Au2InGaTe4 (I-4, No. 82) / r2SCAN's bands fitted to HSE06's (with spin-orbit coupling) / Eg used (HSE06+SOC): 1.47 eV
NiAlSi (Ima2) / DFT-r2SCAN / K0: 155 GPa
wurtzite LiBr (P6_3mc, No. 186) / DFT-r2SCAN / elastic shear modulus: 7 GPa / modulus of elasticity: 19 GPa; vs observed: LiBr (NaCl structure, Fm-3m): Young's modulus 37.67 GPa (polycrystal, 298 K, Voigt-Reuss-Hill average of single-crystal constants, from single-crystal elastic constants); LiBr (rock salt, Fm-3m): shear modulus 14.7 GPa (300 K, Hill average of single-crystal elastic constants, ultrasonic pulse)
Ta3Os (P4/mmm, No. 123) / DFT-r2SCAN / formation energy: -0.32 eV atom⁻¹
LiBiS2 (Fd-3m, No. 227) / HSEsol / atomic volume: 20.8 Å^3/atom
Nb3SiC (Cmcm) / DFT-r2SCAN / K0: 231 GPa
ZnAl3SiN5 (P1, No. 1), temperature: 300, grain: 20 / Boltzmann equation in r2SCAN / direction-averaged lattice contribution to the thermal conductivity at 300 K from Boltzmann transport theory at the r2SCAN level: 63.77 W/m·K / lattice thermal conductivity along the least conductive direction at 300 K (BTE, r2SCAN): 61.28 W/m·K / lattice thermal conductivity anisotropy ratio κ_max/κ_min at 300 K (BTE, r2SCAN): 1.10 / r2SCAN BTE mode-averaged phonon linewidth normalized by frequency at 300 K: 0.36 % / coherence fraction κC/(κP + κC) at 300 K from r2SCAN BTE calculations: 0.20 % / direction-averaged κL (r2SCAN, 300 K, 20 nm grains): 9.6 W/m·K
Hf3Co2Cu2Sb4 (Cmm2, No. 35) / DFT-r2SCAN / calculated density: 9.52 g/cc / cohesive energy per atom: 4.64 eV atom⁻¹
LiAlO2 (R-3m, No. 166) / DFT-r2SCAN / calculated density: 2.82 g/cc / energy relative to competing phases: 239 meV/atom / cohesive energy per atom: 5.44 eV atom⁻¹; vs observed: LiAlO2 (γ, P41212): density 2.55 g/cm³
CaCdSi (F-43m, No. 216) / r2SCAN+rVV10 / K0: 52 GPa
ScRh2Ga9 (I4/m, No. 87) / DFT-r2SCAN / atomic volume: 17.3 Å^3/atom
Ca2Ta2O7 (P2_1, No. 4) / DFT-r2SCAN / calculated density: 6.55 g/cc / energy relative to competing phases: -9 meV/atom / cohesive energy per atom: 6.96 eV atom⁻¹
Ta2Fe4ZnSn (P4/mmm, No. 123) / r2SCAN+rVV10 / formation energy: -0.01 eV atom⁻¹
TaVCo2Ge2 (R3m, No. 160), temperature: 300 / Boltzmann equation in PET-MAD, on a structure that the potential relaxed and DFT didn't / relative coherence contribution to the lattice thermal conductivity at 300 K (BTE, machine-learned potential): 0.94 % / four-phonon scattering fraction for heat-carrying phonons at 300 K (BTE, MLIP): 2.3 % / Λ at κ_cum/κL = 0.5 (MLP-based phonon BTE, 300 K): 68.7 nm / κ_lat (a axis, 300 K, MLIP-BTE): 15.51 W/m·K / BTE-calculated LTC along the b axis at 300 K using a machine-learning force field (MLFF): 15.51 W/m·K / lattice thermal conductivity along the c axis at 300 K (BTE, MLIP): 10.02 W/m·K
ε-Ag3Sn / r2SCAN+rVV10 / elastic shear modulus: 30 GPa / modulus of elasticity: 82 GPa; vs observed: Young's modulus 99 GPa (296 K)
CuNiSe4 (P2_1/c, No. 14) / DFT-r2SCAN / formation energy: -0.23 eV atom⁻¹
(100) PbW2Re2O12 surface (Fmmm, No. 69) / DFT-r2SCAN / surface energy: 0.77 J/m2
(102) CaAg4Al8Si surface (P4mm, No. 99) / DFT-r2SCAN / surface energy: 1.09 J/m2
As2SeS2 (Pnma, No. 62), window: 150 450 / HSE06+D3 / HSE06 phonon frequency ω of the strongest Raman-active mode with 150 < ω < 450 cm⁻¹: 264 1/cm / HSE06 Raman efficiency of the most intense line between 150 and 450 cm⁻¹: 4913.4 10⁻⁹ per cm and steradian / sum of HSE06 scattering efficiencies of all Raman peaks from 150 to 450 cm⁻¹ excluding longitudinal optical phonons: 13072.7 10⁻⁹ per cm and steradian / HSE06 peak area of the strongest Raman mode in the 150–450 cm⁻¹ region, normalized to the area of the entire spectrum: 30 % / HSE06 maximum zone-center phonon frequency without the non-analytical term correction: 406 1/cm
Ag2CdSiTe4 (I-42m, No. 121), temperature: 300 / r2SCAN+rVV10 / max. principal κL (300 K, BTE, r2SCAN): 0.86 W/m·K / r2SCAN-BTE orientationally averaged lattice thermal conductivity at 300 K in the isotopically pure limit: 0.79 W/m·K / r2SCAN BTE 4ph share of heat-carrying phonon scattering at T = 300 K: 28.3 % / MFP below which phonons contribute 50% of κ_lat at 300 K (r²SCAN, BTE): 17.6 nm / lattice thermal conductivity along the a axis at 300 K from the Boltzmann transport equation with r2SCAN: 0.86 W/m·K / lattice thermal cond. κ_latt ∥ b (T = 300 K, r2SCAN, Boltzmann eq.): 0.86 W/m·K
Sr5Ta4O15 (P-3m1, No. 164) / DFT-HSE06 / theoretical minimum vertical gap between the valence and conduction bands: 4.61 eV / theoretical E_gap with SO coupling: 4.47 eV / calculated density: 7.27 g/cc / energy relative to competing phases: 15 meV/atom; vs observed: band gap 4.75 eV (powder), band gap 4.75 eV (hexagonal, powder)
LaNb3O6 (P6_322, No. 182) / DFT-r2SCAN / atomic volume: 13.6 Å^3/atom
Cs2Mg3W4O16 (I-42d) / r2SCAN+U / K0: 15 GPa
AgSn2Sb3 (Cc) / r2SCAN+rVV10 / magnetic moment: 0.00 μB/atom